{"compound": "Ca2ZrTiO6", "space_group": "Fm-3m", "method": "DFT-PBE", "remark": "doubtful", "hole conductivity effective mass (directional harmonic mean) [m₀]": 1.257}
{"compound": "GeSi5", "space_group": "P2/m", "method": "GFN1-xTB (tight binding)", "hole conductivity effective mass (directional harmonic mean) [m₀]": 0.277}
{"compound": "BaCdSbF", "space_group": "P4/nmm", "method": "DFT-PBEsol", "V/N [Å3/atom]": 25, "experiment": "volume = 25.53 Å³/atom (200 K, diffraction)"}
{"compound": "cubic cesium lead bromide", "space_group": "Pm-3m", "system": "+0.75% (001) biaxial strain", "method": "AM05", "hole conductivity effective mass (directional harmonic mean) [m₀]": 0.164, "strain energy per atom [meV/atom]": 0.788, "average in-plane stress (σxx + σyy)/2 (tensile > 0) [GPa]": 0.385, "experiment": "unstrained CsPbBr3 (Pnma): hole mass = 0.26 m_e (angle-resolved photoelectron spectroscopy)"}
{"compound": "InAl2N3", "space_group": "P3m1", "system": "-4.5% biaxial (0001) strain at constant perpendicular cell length", "method": "GW (G₀W₀@PBE)", "calculated smallest valence-to-conduction band gap at the same k-point [eV]": 2.166}
{"compound": "MgMnO2", "space_group": "P3m1", "method": "DFT-PBEsol", "remark": "not the ground state", "magnetic moment [Bohr magnetons per atom]": 1.2}
{"compound": "ScHg3C", "space_group": "Pm-3m", "method": "SCAN", "density of electronic states g(E) within roughly 0.2 eV on either side of the Fermi level [states/eV per atom]": 0.483}
{"compound": "titanium disulfide (TiS2)", "space_group": "P-3m1", "method": "PBE+D3(BJ)", "remark": "doubtful", "Drude plasma energy ħω_p averaged over directions [eV]": 1.635, "basal-plane Drude plasma energy ħω_p [eV]": 1.609, "free-carrier plasma energy in the c direction [eV]": 1.687}
{"compound": "Ruddlesden-Popper Ba2ZrO4", "space_group": "I4/mmm", "method": "MACE-MPA-0 (machine-learned potential)", "V/N [Å3/atom]": 18, "experiment": "volume = 17.16 Å³/atom (diffraction)"}
{"compound": "YGaO3", "space_group": "C2/m", "method": "DFT-r2SCAN", "remark": "doubtful: it includes the strain energy of another functional's geometry", "formation enthalpy [eV atom⁻¹]": -3.0}
{"compound": "Al5C3N", "space_group": "P63/mmc", "system": "uniaxial strain ε = -2% along [0001]", "method": "DFT-PBEsol", "average transverse strain [%]": 0.349}
{"compound": "Ni2In-type Cu2In", "method": "DFT-PBE", "remark": "doubtful", "ρ_calc [g/cm^3]": 8.712}
{"compound": "Al2AsSb", "space_group": "R3m", "system": "+1.5% shear deformation between [1-100] and [0001]", "method": "PBE+D3(BJ)", "remark": "without LO-TO splitting", "highest Γ-point phonon frequency [cm⁻¹]": 362}
{"compound": "LaBiAl2O6", "space_group": "P4/mmm", "method": "DFT-PBEsol", "V/N [Å3/atom]": 11}
{"compound": "NaLiTaNbO6", "space_group": "R3", "method": "revPBE", "V/N [Å3/atom]": 12}
{"compound": "AgAu2VO4", "space_group": "C2/c", "method": "PBE+U", "maximum spin magnetic moment on a single atom [μ_B]": 0.000}
{"compound": "NbW2Mo", "space_group": "P4mm", "method": "DFT-PBEsol", "unit-cell edge length a [Å]": 3.172, "length of lattice vector c [Å]": 6.359, "ρ_calc [g/cm^3]": 14.44, "average nearest-neighbour interatomic distance [Å]": 2.740}
{"compound": "Ti2Cl3Br3", "system": "2D sheet, +0.5% in-plane biaxial strain", "method": "PBE+rVV10L", "maximum spin magnetic moment on a single atom [μ_B]": 0.829}
{"compound": "Pb3CdSe4", "space_group": "C2/m", "method": "PBE0@PBE", "calculated energy gap [eV]": 1.8}
{"compound": "HfSiC2", "space_group": "P-4m2", "method": "DFT-PBE", "GH [GPa]": 42.70, "Hill-averaged Young's modulus [GPa]": 118.0, "C11 [GPa]": 309.5, "C12 [GPa]": 59.76, "C13 [GPa]": 123.5, "C33 [GPa]": 274.2}
{"compound": "Li5NbO5", "space_group": "C2/m", "method": "vdW-DF-cx", "remark": "doubtful", "effective mass of electrons [m₀]": 1.03}
{"compound": "KSbSe2", "space_group": "P2/c", "system": "-1.5% biaxial strain in the (100) plane", "method": "HSE06@PBE", "calculated smallest valence-to-conduction band gap at the same k-point [eV]": 1.828}
{"compound": "half-Heusler TaFeSb", "space_group": "F-43m", "method": "DFT-r2SCAN", "hole conductivity effective mass (directional harmonic mean) [m₀]": 0.921, "GH [GPa]": 97.81, "Hill-averaged Young's modulus [GPa]": 250.0, "C11 [GPa]": 354.9, "C12 [GPa]": 104.1}
{"compound": "Fe3Co3Ga2C", "space_group": "P4mm", "system": "+1% biaxial strain in the (001) plane", "method": "DFT-PBE", "magnetic moment [Bohr magnetons per atom]": 0.8}
{"compound": "GeSi2N4", "space_group": "Pm", "system": "+2% (001) biaxial strain", "method": "vdW-DF-cx", "calculated smallest valence-to-conduction band gap at the same k-point [eV]": 3.238}
{"compound": "CuPt-ordered InGaSb2", "system": "uniaxial strain ε = +1% along [0001]", "method": "PBE+D3(BJ)", "V/N [Å3/atom]": 32}
{"compound": "MoW3", "space_group": "Fm-3m", "system": "+1% (001) biaxial strain", "method": "DFT-PBEsol", "ρ_calc [g/cm^3]": 17.05, "average nearest-neighbour interatomic distance [Å]": 2.736, "shortest bond length from Mo to its first coordination sphere [Å]": 2.736, "longest Mo bond length in the first coordination shell [Å]": 2.736, "out-of-plane strain ε⊥ for the (001) orientation [%]": -0.766}
{"compound": "bismuth sulfide (Bi2S3)", "space_group": "R-3m", "system": "uniaxial strain ε = -2% along [11-20]", "method": "PBEsol+D3(BJ)", "V/N [Å3/atom]": 24, "experiment": "unstrained Bi2S3 (Pnma): volume = 24.91 Å³/atom (diffraction)"}
{"compound": "Cd2SeTe", "space_group": "P-4m2", "method": "Stillinger-Weber (force field)", "remark": "without LO-TO splitting", "highest Γ-point phonon frequency [cm⁻¹]": 242}
{"compound": "Ag6AsPO8", "space_group": "P23", "system": "P = 4 GPa", "method": "DFT-PBEsol", "unit-cell edge length a [Å]": 5.969, "ρ_calc [g/cm^3]": 6.881, "average nearest-neighbour interatomic distance [Å]": 1.883, "shortest bond length from P to its first coordination sphere [Å]": 1.559, "longest P bond length in the first coordination shell [Å]": 1.559, "dilatation ΔV/V [%]": -3.713}
{"compound": "Cu4ClI3", "space_group": "Cm", "system": "at 1 GPa", "method": "vdW-DF", "effective mass of electrons [m₀]": 0.22}
{"compound": "CoMnO3", "space_group": "R-3", "method": "PBE+U", "magnetic moment [Bohr magnetons per atom]": 0.0, "experiment": "saturation moment per atom = 0.144 μB (ilmenite, extrapolated to 0 K and infinite field)"}